PBEsol run on FeCo2Si6 (P-3m1), (10-10) surface, 6.5 Å film (remark: doubtful) finished: density of states N(E) averaged over approximately EF ± 0.2 eV = 0.533 states/eV per atom
rigid-ion Morse (force field) run on O6 Ti1 Zn2 Zr1 (C2/m, monoclinic) finished: cell volume per atom = 12.4 A^3/atom
SevenNet-l3i5 (machine-learned potential) run on BiSbTe3, In substituting for Bi in a sheet, 1 in 4 finished: ΔE_sub = -0.09 eV
MS2 run on As1 B2 In2 P3 (Pm, monoclinic), Cd-for-In substitution (next to 4 P), 25% Cd finished: computed energy gap between occupied and unoccupied states = 0.000 eV
PBE run on Nb1 Re1 Si4(100) slab (C2/m, monoclinic), 7.9 Å film finished: computed band gap = 0.00 eV
PBE run on ScFeCl6, sheet (remark: doubtful: the cell and its end members may not have kept one structure) finished: mixing energy relative to isostructural ScCl3 and FeCl3 sheets = 7.377 meV atom⁻¹
PBEsol run on face-centered cubic ruthenium(001) slab, 20.7 Å film finished: vacuum work function = 5.01 eV [experiment: Ru (P63/mmc): work function 5.52 eV ((001) face, macroscopic work function)]
PBE run on Pt4Ag4Mg3Pb (Pmm2) (remark: doubtful: it includes the strain energy of another functional's geometry) finished: energy of mixing ΔE_mix (reference states: PtAgPb and PtAgMg, both in space group Imma) = -9.665 meV atom⁻¹
PBE run on O2 Sc2 Se1 (I4/mmm, tetragonal) finished: lattice parameter a = 3.629 Å, c-axis lattice parameter = 11.40 Å
PBE+D3(BJ) run on BaCl2 (barium chloride), (10-10) thin film, about 14 Å thick, with I for the outermost Cl finished: electron affinity (EA) = 2.82 eV
rev-vdW-DF2 run on ordered MoSe0.25Te1.75 (P3m1, trigonal), I-for-Te substitution (site 3 of 7), 1 in 21 (remark: doubtful: the moment doesn't fit the electron count, so bands are partly filled on this k-mesh) finished: net μ_spin per cell = 0.603 μ_B, highest spin moment of any atom = 0.116 μ_B
LDA run on ZnSiN2 (zinc silicon nitride) (P3m1, trigonal), (11-20) slab, 4.6 Å film finished: E_vac − E_VBM = 5.94 eV
PBE run on Ir1 Rh2 Sn1 (I4/mmm, tetragonal), Ag-for-Ir substitution, 1 in 8 finished: density of states N(E) averaged over approximately EF ± 0.4 eV = 0.835 states/eV per atom
r2SCAN run on BaTe2S (P-421m) finished: cell volume per atom = 34.0 A^3/atom
LDA run on BN (Fmm2), sheet, 2 layers finished: hole effective mass (harmonic mean over directions) = 0.657 m₀
r2SCAN run on B3 aluminum phosphide, neutral Al vacancy, 54-atom cell (remark: doubtful: the moment doesn't fit the electron count, so bands are partly filled on this k-mesh) finished: net μ_spin per cell = 1.25 μ_B, highest spin moment of any atom = 0.142 μ_B
PBE run on scheelite lanthanum niobate(001) slab, 5.9 Å film finished: E_vac − E_VBM = 6.81 eV
r2SCAN+D3(BJ) run on Hf2 S5 Se1 Zr1 (P3m1, trigonal), Cl-for-Se substitution, 1 in 4 (remark: doubtful) finished: net μ_spin per cell = 0.323 μ_B, highest spin moment of any atom = 0.028 μ_B
r2SCAN run on O10 Ta3 V1 (Amm2, orthorhombic), N-for-O substitution (site 2 of 6), 10% N finished: net μ_spin per cell = 1 μ_B, highest spin moment of any atom = 0.289 μ_B
PBEsol run on InBi (indium bismuthide) (P4/nmm, tetragonal), (001) slab, 14.6 Å film finished: surface formation energy = 0.29 J m⁻²
r2SCAN run on HfTiN2 (P4/mmm), neutral N vacancy (next to 4 Hf and 2 Ti), 32-atom cell finished: density of states N(E) averaged over approximately EF ± 0.4 eV = 0.414 states/eV per atom
PBEsol run on ordered Hf0.5Ti0.5Si2 (F222, orthorhombic), neutral interstitial O atom, 36-atom cell, from the pure elements finished: defect formation enthalpy ΔHf = -1.42 eV
HSE06@PBE run on Al1 As2 Ga2 P1(100) slab (I-4m2, tetragonal), 5.9 Å film finished: E_vac − E_VBM = 5.61 eV
PBE run on BaSrZr2O6 (Cmmm) finished: cell volume per atom = 14.7 A^3/atom
PBE run on TiSnS4 (P2/m), Nb substituting for Sn, 1 in 4 (remark: doubtful: it includes the strain energy of another functional's geometry) finished: ΔE_sub = -2.48 eV
revPBE run on TiO2-II (Pbcn) finished: computed band gap = 2.64 eV [experiment: TiO2 (Pbcn): optical gap 3.18 eV (nanostructure, roughly, taken as an indirect gap, at an unstated temperature, by EELS and diffuse reflectance, on a nanocrystalline powder)]
LDA run on Al3 Co1 Rh1 Ru1 (Amm2, orthorhombic) finished: computed band gap = 0.00 eV
PBEsol run on Ca1 Cd1 Ge1 P2 (P6_3mc, hexagonal) finished: cell volume per atom = 22.7 A^3/atom
PBEsol run on HfGa2-type TiAl2(001) slab, 6.0 Å film finished: vacuum work function = 4.32 eV
PBE run on Hf6 O16 Ti1 Zr1 (Amm2, orthorhombic) (remark: doubtful: it includes the strain energy of another functional's geometry) finished: E_f = -3.34 eV/atom
PBE run on Ge2 La1 Ti1(001) slab (Cmcm, orthorhombic), 4.1 Å film (remark: doubtful: it includes the strain energy of another functional's geometry) finished: surface formation energy = 1.22 J m⁻²
r2SCAN+rVV10 run on HfZr2N3 (P-3m1), (10-10) surface, 8.3 Å film finished: vacuum work function = 3.82 eV